{"compound": "diamond cubic Si", "space_group": "Fd-3m", "system": "(001) surface, 9.6 Å film, hydrogen-capped", "expt.": "bulk Si (Fd-3m): smallest direct gap 3.3 eV (approximate direct optical transition threshold)", "method": "HSEsol", "computed smallest direct gap [eV]": 1.939}
{"compound": "Ga₂Al₃P₄As (112̄0) surface", "space_group": "R3m", "system": "7.9 Å film", "method": "PET-OMat-S (machine-learned potential)", "surface energy σ [J/m2]": 0.77}
{"compound": "intermetallic LuZrPt₄", "space_group": "C2/m", "method": "r²SCAN", "D(E) averaged from about 0.4 eV below to about 0.4 eV above E_F [states/eV per atom]": 0.604}
{"compound": "anti-CdI2-type Ti₂O (112̄0) surface", "system": "6.0 Å film", "method": "GGA-PBE", "surface energy σ [J/m2]": 2.14}
{"compound": "intermetallic CuZr₂ (110) surface", "space_group": "I4/mmm", "system": "9.0 Å film", "method": "DFT-LDA", "remark": "doubtful: it includes the strain energy of another functional's geometry", "surface energy σ [J/m2]": 2.02}
{"compound": "lithium iron zinc arsenide (LiFe₂ZnAs₂)", "space_group": "Pmma", "method": "PET-OMat-S (machine-learned potential)", "remark": "without LO-TO splitting", "top zone-centre optical mode [cm^-1]": 383}
{"compound": "rhombohedral GeSe", "system": "2D slab, 5 layers", "expt.": "GeSe (Pnma): work function 5.27 eV (photoemission)", "method": "DFT-LDA", "remark": "doubtful", "vacuum work function [eV]": 5.37}
{"compound": "Bi₂Sb₄Se₆Te₃", "space_group": "C2/m", "method": "PET-MAD-S 1.6+D3(BJ) (machine-learned potential)", "atomic volume [Å^3/atom]": 29.4}
{"compound": "TiMoAl6", "space_group": "C2/m", "system": "(010) surface, 5.7 Å film", "method": "GGA-PBE", "surface energy σ [J/m2]": 1.83}
{"compound": "Bi₃SbSe₃Te₃", "space_group": "Cm", "system": "2D slab, 2 layers", "method": "PBE+D3(BJ)", "remark": "doubtful", "IP [eV]": 5.08}
{"compound": "gamma-Si₃N₄", "system": "neutral N self-interstitial, 28-atom cell", "expt.": "undoped Si3N4 (cubic spinel, Fd-3m): band gap 4.8 eV (powder, soft X-ray absorption and emission spectroscopy)", "method": "GGA-PBE", "computed widest DOS gap near the Fermi level E_F [eV]": 0.534, "computed energy gap between occupied and unoccupied states [eV]": 0.000}
{"compound": "barium aluminum germanide (BaAlGe)", "space_group": "P6̄m2", "system": "neutral Ge vacancy, 24-atom cell, from the pure elements", "method": "PET-OMat-S (machine-learned potential)", "formation energy E_f [eV]": 2.25}